Benchmark for YbCoGa5 (P4/mmm)

Volume: calculated: r2SCAN 16.54 Å³/atom | lab: 16.87 Å³/atom (298 K, diffraction)
Band gap: calculated: r2SCAN 0.00 eV | lab: 0 eV (a metal, no gap)